Calculated properties

compound; space group; case; experiment; method; calculated E_gap [eV]
alpha-tantalum metal; -; strained +4.5% in shear between [110] and [001]; unstrained Ta (Im-3m): band gap = 0 eV (a metal, no gap); HSE12s; 0.00
ordered GaP0.6As0.2Sb0.2; R3m; -; -; r2SCAN0; 1.41
indium(II) telluride; Fm-3m; -3% [111] uniaxial strain; unstrained InTe (I4/mcm): band gap = 0.22 eV (polycrystal, optical absorption); DFT-PBEsol; 0.00
BaV2PdO8; P-3; (11-20) biaxial strain, ε = -2%; -; DFT-HSE06; 3.29
chalcopyrite AgGaS2; I-42d; -1.5% biaxial strain in the (001) plane; unstrained AgGaS2 (I-42d): band gap = 2.73 eV (direct); optB88-vdW; 0.95
TiRh2Li; P4/mmm; -; -; PBEsol+DMFT; 0.00
VMo2AlC2; P63/mmc; constrained to the TiMo2AlC2 lattice; -; r2SCAN-L; 0.00
RbSiH2; C2; -1% biaxial strain in the (100) plane; -; DFT-r2SCAN; 2.49
Zr5Ru; Cmmm; constrained to the Nb5Ru lattice; -; DFT-HSE06; 0.00
ordered Cs1.5Na0.5WO4; P-3m1; -; -; DFT-HSE06; 6.49
mercuric selenide; C2/m; -; HgSe (F-43m): band gap = 0.0 eV (zero-gap material); DFT (LDA); 0.00
Ga3BN2P2; P-4m2; constrained to the Al3BN2P2 lattice; -; r2SCAN-L; 0.60
CdZn3Ge2O8; R-3m; -; -; BLYP; 1.35
ordered Hf0.75Zr0.25Se2; P-3m1; -; -; DD-r2SCANH; 1.17
Ir2Si3; P-3m1; -; -; DFT-HSE06; 0.00
Mg2NF; I41/amd; at 5 GPa; -; DSH; 4.91